Calculated properties

WC predicts that La4NiPt3Sn2 [Cm] has a near-Fermi-level density of states (DOS, window half-width ≈ 0.2 eV) of 0.708 states/eV per atom.

PET-OMAD-S (machine-learned potential) predicts that Tl2YBiS4 [Imma] has an isotropic shear modulus μ (Hill approximation) of 20.46 GPa, a modulus of elasticity (Hill average) of 54.59 GPa, a highest Gamma-point phonon wavenumber of the calculated cell of 264.7 cm⁻¹, a total energy minus that of the P2/m configuration in which 46% of pairs are unlike of 111.2 meV per atom, a ν_H of 0.334 and a longitudinal sound velocity v_l (polycrystalline) of 3.430 km/s.

optB86b-vdW predicts that PdPt4Ni3 [I4/mmm] (biaxially strained by +1.5% in the (110) plane) has a calculated VBM–CBM gap of 0.0 eV.

RPA@PBEsol gives AgCo [P4/mmm] (remark: doubtful: it includes the strain energy of another functional's geometry) a heat of formation of 0.4 eV atom⁻¹.

LDA gives Ti5Co3 [P4/mmm] (remark: doubtful: it includes the strain energy of another functional's geometry) a heat of formation of -0.3 eV atom⁻¹.

PET-OMAD-S (machine-learned potential) predicts that ordered Ga0.6Al0.4P0.8Sb0.2 [Imm2] has a heat of formation of -0.4 eV atom⁻¹.

PBEsol predicts that Hg4SnS4Te [R3m] (cell parameters taken from Pb4SnS4Te) (remark: doubtful) has a near-Fermi-level density of states (DOS, window half-width ≈ 0.2 eV) of 0.300 states/eV per atom.

HSE06 gives V4Fe2NiPtSn4 [I-4] (cell parameters taken from Nb4Fe2NiPtSn4) an average nearest-neighbour interatomic distance of 2.524 angstrom and an average distance from the V site to its 10 nearest neighbors of 2.842 angstrom.

LDA gives Sr2PtGe [R3m] a near-Fermi-level density of states (DOS, window half-width ≈ 0.2 eV) of 0.625 states/eV per atom, an isotropic shear modulus μ (Hill approximation) of 10.28 GPa, a modulus of elasticity (Hill average) of 28.03 GPa, a C11 of 87.55 GPa, a C12 of 41.28 GPa and a C13 of 17.84 GPa.

LDA predicts that In3AlP2Sb2 [Amm2] (remark: doubtful: it includes the strain energy of another functional's geometry) has a heat of formation of -0.1 eV atom⁻¹.

PET-MAD-S 1.6 (machine-learned potential) predicts that WTiSi2 [Pmn2_1] (biaxially strained by -1.2% in the (010) plane) (remark: doubtful: it relaxed to a cell whose proportions differ from the given one's by over 8%) has a mean atomic volume of 14 Å³/atom.

r2SCAN gives Ta3TeSe5 [Cm] (remark: doubtful) a near-Fermi-level density of states (DOS, window half-width ≈ 0.2 eV) of 0.396 states/eV per atom.

r2SCAN predicts that NdAuIn3 [I4mm] (remark: doubtful: it includes the strain energy of another functional's geometry) has a heat of formation of -0.6 eV atom⁻¹.

r2SCAN gives Ag7Ni2 [I4/mmm] (initial space group I4/mmm) a mean atomic volume of 16 Å³/atom.

r2SCAN+rVV10 predicts that CSe2 [P-3m1] has a density ρ of 5.604 g/cm³, an average nearest-neighbour interatomic distance of 2.250 angstrom, a cell length a of 3.086 angstrom, a c of 6.106 angstrom and a minimum C–neighbor distance d_min of 2.250 angstrom.

Measurements on SiC (α, P63mc) find an electron mass of 0.6 m_e (averaged effective mass). WC gives 8H-SiC an average electron effective mass of 0.37 m₀.

r2SCAN predicts that Mg4Hg2STe5 [P3m1] (at 1 GPa) has a mean atomic volume of 25 Å³/atom.

PBEsol gives Fe3Ge [Fm-3m] (+2% biaxial strain in the (110) plane) (remark: doubtful) a total energy per atom referenced to zero strain of 10.64 meV per atom.

Experiment gives CoFe0.5Al0.5 (Pm-3m) an ordered moment of 2.68 μB (film, 10 nm, for Fe, 300 K, XMCD sum rules). WC predicts that Co2FeAl [Fm-3m] (+2.4% biaxial strain in the (110) plane) has a near-Fermi-level density of states (DOS, window half-width ≈ 0.2 eV) of 0.268 states/eV per atom, a Fermi velocity averaged over the Fermi surface of 6.183 10⁵ m/s, a spin polarization around the Fermi energy of 64.05 %, a maximum site-projected spin moment of 2.717 Bohr magnetons, a MAE (positive for easy axis) of -0.019 meV per atom and a uniaxial magnetocrystalline anisotropy constant K_u (positive for easy axis) of -0.260 MJ/m³.

PBEsol predicts that ZrSi2 [Cmcm] (+2.25% uniaxial strain along [100]) (remark: doubtful: the k-mesh, or the interpolation on it, may be too coarse) has a near-Fermi-level density of states (DOS, window half-width ≈ 0.2 eV) of 0.253 states/eV per atom.

HSE06 predicts that CaNi4In2Sn [R-3m] has a heat of formation of -0.2 eV atom⁻¹.

MACE-MPA-0 (machine-learned potential) predicts that ordered Ba2AlGeAs0.5P0.5 [Pm] (remark: doubtful: it relaxed to a cell whose proportions differ from the given one's by over 8%) has an isotropic shear modulus μ (Hill approximation) of 14.43 GPa, a modulus of elasticity (Hill average) of 38.02 GPa, a ν_H of 0.318, a longitudinal sound velocity v_l (polycrystalline) of 3.568 km/s, a polycrystalline shear wave velocity of 1.845 km/s and a Debye temperature derived from elastic moduli of 190.8 K.

MACE-MPA-0 (machine-learned potential) gives RhCo3Ni2Ga6 [I4/mmm] (cell parameters taken from RhCo3Ni2Al6) a C44 of 97.99 GPa, a ν_H of 0.366, a longitudinal sound velocity v_l (polycrystalline) of 5.502 km/s, a polycrystalline shear wave velocity of 2.533 km/s and a Debye temperature derived from elastic moduli of 370.0 K.

MACE-MPA-0 (machine-learned potential) predicts that FeCo2Ir2ZnGa2 [Imma] has a bulk elastic modulus of 189 GPa.